{"formula": "LaNi2As2", "sg": "Cmme", "case": "Co substituting for Ni (4-fold site), 1 in 12", "xc": "DFT-PBEsol", "unit-cell parameter a [Å]": 5.929, "cell length b [Å]": 5.954, "cell parameter along the c axis [Å]": 9.386, "doped-site bond distance d_avg, averaged over the 4 nearest neighbours [Å]": 2.405, "change in average atomic volume [%]": -0.134}
{"formula": "diarsenic triselenide (As2Se3)", "sg": "C2/m, no. 12", "xc": "r2SCAN+D3(BJ)", "average spacing between adjacent layers [Å]": 6.787}
{"formula": "CaCd2As2", "sg": "P-3m1, no. 164", "case": "(11-20) surface plane, slab thickness = 6.7 Å", "xc": "PBE0@PBE", "IP [eV]": 5.1}
{"formula": "HgZnSTe", "sg": "R3m, no. 160", "case": "In-for-Hg substitution, 1/7 substitution", "xc": "DFT-r2SCAN", "unit-cell parameter a [Å]": 4.297, "cell parameter along the c axis [Å]": 20.65, "doped-site bond distance d_avg, averaged over the 4 nearest neighbours [Å]": 2.607, "change in average atomic volume [%]": 1.103}
{"formula": "Ga4AlP5", "sg": "I-4m2", "case": "(100) surface, 5.8 Å film", "xc": "DFT-PBE", "calculated band gap [eV]": 0.5}
{"formula": "B20-type manganese monogermanide", "experiment": "ordered moment = 1.81 μB (B20, for Mn, neutron powder diffraction)", "xc": "DFT-PBE", "density of electronic states g(E) within roughly 0.2 eV on either side of the Fermi level [states/eV per atom]": 0.476, "DOS spin polarization near E_F [%]": -19.67, "maximum local spin moment [Bohr magnetons]": 2.108}
{"formula": "WMoSSe3", "sg": "P3m1", "case": "neutral W vacancy, 24-atom cell, from the pure elements", "xc": "DFT (LDA)", "remark": "doubtful: it includes the strain energy of another functional's geometry", "E_f [eV]": 4.7}
{"formula": "MgMnGe", "sg": "P4/nmm, no. 129", "case": "(100) surface plane, slab thickness = 5.8 Å", "xc": "DFT-PBE", "workfunction [eV]": 4.1}